First-principles data

## Rb2TlLuBr6 (Fm-3m)
r2SCAN+rVV10 results
volume: 39 Å³ per atom

## LiCuCr₂O₄ (P3̄m1)
r2SCAN+U results
volume: 10 Å³ per atom

## Tl2CoVCl6 (Fm-3m)
r2SCAN+U results
volume: 24 Å³ per atom

## cubic cesium calcium bromide
r2SCAN0 results
volume: 37 Å³ per atom

## Al3PSe3 (Pm)
r2SCAN meta-GGA results
volume: 24 Å³ per atom

## Cu3MoO6 (P1)
r2SCAN meta-GGA results
volume: 11 Å³ per atom

## MgInAlF₆ (F4̄3m)
r2SCAN meta-GGA results
volume: 13 Å³ per atom

## LaAcAl₂O₆ (I4/mmm)
r2SCAN meta-GGA results
volume: 11 Å³ per atom

## Li₇Ge₃OsO₁₂ (C2)
r2SCAN meta-GGA results
volume: 9 Å³ per atom

## TmCuGe (P6₃mc)
r2SCAN meta-GGA results
volume: 18 Å³ per atom

## KAgTa₂O₆ (R32)
r2SCAN meta-GGA results
volume: 13 Å³ per atom

## aluminum phosphate (C2)
r2SCAN meta-GGA results
volume: 24 Å³ per atom
expt.: AlPO4 (P3121): volume = 12.86 Å³/atom (diffraction)